Task: estimate the HSE06 result for LaAlBr6 (space group Fm-3m).
Answer: calculated VBM–CBM gap 3.48 eV

Task: estimate the vdW-DF2 result for CdZnSe2 (space group R3m) (+2% biaxial strain in the (0001) plane, other dimensions held).
Answer: calculated VBM–CBM gap 0.22 eV
Experiment gives unstrained CdZnSe2 (alloy, F-43m) a band gap of 2.1 eV (experimental value quoted from Adachi's 2009 compilation).

Q: What does HSE06 give for TaNbMo2 (space group Fm-3m)?
A: The calculated VBM–CBM gap is 0.00 eV.

Task: estimate the HSE06 result for Pt4GeSi (space group P4mm).
Answer: calculated VBM–CBM gap 0.00 eV

Q: What does vdW-DF3-opt2 give for GaAlNP (space group No. 31)?
A: The calculated VBM–CBM gap is 0.00 eV.

Task: estimate the PBEsol result for SrPt2ZnAl (space group No. 119).
Answer: calculated VBM–CBM gap 0.00 eV

Task: estimate the r²SCANh result for MgBe3Se4 (space group P63mc).
Answer: calculated VBM–CBM gap 4.33 eV

Task: estimate the DD-r²SCANH result for MgIn2Se4 (space group No. 82).
Answer: calculated VBM–CBM gap 2.78 eV

Q: What does r²SCAN0 give for Sr2CdO3 (space group No. 71)?
A: The calculated VBM–CBM gap is 4.41 eV.

Task: estimate the HSE03 result for 4H-SiC (space group P63mc).
Answer: calculated VBM–CBM gap 2.94 eV
Experimentally, it has a band gap of 3.26 eV (4H polytype).

Task: estimate the LAK result for InGaPAs (space group No. 25).
Answer: calculated VBM–CBM gap 0.87 eV

Task: estimate the DD-RSH-CAM result for Rb2LiYBr6 (space group No. 225) (lattice parameters set to Rb2LiYCl6 values).
Answer: calculated VBM–CBM gap 6.45 eV

Task: estimate the PBEsol result for Sc2AlGaN4 (space group No. 12) ((001) plane strained biaxially by -1.2%).
Answer: calculated VBM–CBM gap 1.03 eV

Q: What does HSE06 give for Ta2Nb3CN4 (space group No. 187)?
A: The calculated VBM–CBM gap is 0.00 eV.

Q: What does HISS give for Y2Ni2Ga (space group Immm)?
A: The calculated VBM–CBM gap is 0.00 eV.

Q: What does HSE06 give for ZrSi2O6 (space group No. 162)?
A: The calculated VBM–CBM gap is 5.53 eV.